Calculations on the indium gallium antimonide InGa4Sb5 (Imm2, no. 44) with PET-MAD-S 1.6+D3(BJ) (machine-learned potential) yield a volume per atom of 29.5 Å³ per atom.

With HISS, we obtain for InGa2AlN2P2 (Pm) a volume per atom of 16.1 Å³ per atom.

With DFT (PBEsol), we obtain for Sc2S (P63mc) a volume per atom of 20.0 Å³ per atom.

Calculations on Sr2SnSiO6 (P21, no. 4) with DFT (PBEsol) yield a volume per atom of 15.2 Å³ per atom.

Calculations on the aluminum gallium selenide Al3GaSe6 (Cm, no. 8) with r²SCAN+SOC yield a volume per atom of 27.9 Å³ per atom.

In the lab, Ga2Se2Te (I41md) shows a volume of 28.26 Å³/atom (diffraction). Calculations on Ga2Se2Te (I41md) with PET-OMAD-S (machine-learned potential) yield a volume per atom of 28.2 Å³ per atom.

Calculations on the sodium silver gold fluoride Na3Ag2AuF6 (C2/m, no. 12) with DFT (PBEsol) yield a volume per atom of 15.0 Å³ per atom.

As measured, YPd2Sn (Fm-3m) at ambient pressure has a volume of 18.96 Å³/atom (diffraction). Calculations on YPd2Sn (Fm-3m) (at 2.5 GPa) with SOGGA yield a volume per atom of 18.2 Å³ per atom.

Calculations on In2B2O4SeS (Cm, no. 8) with DFT (r2SCAN) yield a volume per atom of 17.6 Å³ per atom.

Calculations on the magnesium cadmium mercury selenide MgCd2HgSe4 (I-42m, no. 121) ((001)-plane biaxial strain: -2.4%) with PET-MAD-S 1.6 (machine-learned potential) yield a volume per atom of 27.9 Å³ per atom.

Calculations on the rubidium niobium selenide RbNbSe3 (Cmc21, no. 36) with DFT (r2SCAN) yield a volume per atom of 29.7 Å³ per atom.

In the lab, Pb2SiO4 (C2) shows a volume of 16.01 Å³/atom (diffraction). Calculations on Pb2SiO4 (I4/mmm, no. 139) with vdW-DF3-opt2 yield a volume per atom of 12.8 Å³ per atom.

Calculations on SnSi4Ge2C (Pm) with DFT (PBEsol) yield a volume per atom of 19.3 Å³ per atom.

Calculations on the cadmium mercury zinc telluride CdHg2ZnTe4 (I-4, no. 82) with hybrid DFT (HSE06) yield a volume per atom of 33.6 Å³ per atom.

As measured, Cu2CdSiS4 (Pmn21) at ambient pressure has a volume of 19.24 Å³/atom (diffraction). Calculations on wurtzite-stannite Cu2CdSiS4 (pressurized to 7.5 GPa) with DFT (r2SCAN) yield a volume per atom of 17.7 Å³ per atom.

With CHGNet 0.3.0 (machine-learned potential), we obtain for the cesium sodium rhodium fluoride Cs2NaRhF6 (Fm-3m, no. 225) ((001)-plane biaxial strain: +3%) a volume per atom of 18.1 Å³ per atom.

When C (P63/mmc) is measured, the volume is 5.56 Å³/atom (diffraction). Calculations on lonsdaleite (C) (2H diamond input geometry) with GFN1-xTB (tight binding) yield a volume per atom of 5.6 Å³ per atom.

Calculations on SrPtSi2 (R-3m) with DFT (PBEsol) yield a volume per atom of 20.2 Å³ per atom.

With DFT (PBEsol), we obtain for ZnSiN2 (R-3m, no. 166) (under uniaxial strain of -0.5% in the [11-20] direction) a volume per atom of 8.5 Å³ per atom.

With DFT (r2SCAN), we obtain for the niobium tungsten hafnium carbide NbWHfC3 (P3m1, no. 156) a volume per atom of 14.2 Å³ per atom.

As measured, Ga2O3 (C2/m) at ambient pressure has a volume of 10.44 Å³/atom (273 K, diffraction). Calculations on the gallium oxide Ga2O3 (R-3, no. 148) (pressurized to 6 GPa) with DFT (PBEsol) yield a volume per atom of 9.8 Å³ per atom.

Calculations on BaMgSbF (P4/nmm, no. 129) with PET-MAD-S 1.6+D3(BJ) (machine-learned potential) yield a volume per atom of 25.4 Å³ per atom.

With hybrid DFT (HSE06), we obtain for TiZr intermetallic (I4/mmm, no. 139) a volume per atom of 20.1 Å³ per atom.

Calculations on RhCd2 intermetallic (P4/mmm, no. 123) with HSE03 yield a volume per atom of 20.9 Å³ per atom.

Calculations on the titanium vanadium silicide Ti2VSi3 (Amm2, no. 38) with DFT-LDA yield a volume per atom of 13.3 Å³ per atom.

With DFT (PBEsol), we obtain for In4SbPBi2 (I-4) a volume per atom of 33.5 Å³ per atom.

With DFT (PBEsol), we obtain for Zn2Sn2AsBi2Sb (P1, no. 1) a volume per atom of 30.8 Å³ per atom.

As measured, unstrained CdTe (F-43m) has a volume of 34.01 Å³/atom (diffraction). Calculations on wurtzite CdTe (P63mc, no. 186) (under uniaxial strain of -1% in the [0001] direction) with DFT (PBEsol) yield a volume per atom of 34.1 Å³ per atom.

With DFT (PBEsol), we obtain for Nb6VZn intermetallic (I4/mmm, no. 139) a volume per atom of 16.6 Å³ per atom.

Calculations on the strontium bismuth sulfide SrBi2S4 (R-3m, no. 166) with r²SCAN+rVV10+SOC yield a volume per atom of 26.5 Å³ per atom.

Calculations on Sc3AsS2 (C2/m, no. 12) with BEEF-vdW yield a volume per atom of 18.9 Å³ per atom.

In experiments on unstrained Pt2Si (I4/mmm), the volume is 15.49 Å³/atom (diffraction). Calculations on alpha-Pt2Si (under uniaxial strain of -1% in the [001] direction) with r²SCAN+SOC yield a volume per atom of 15.4 Å³ per atom.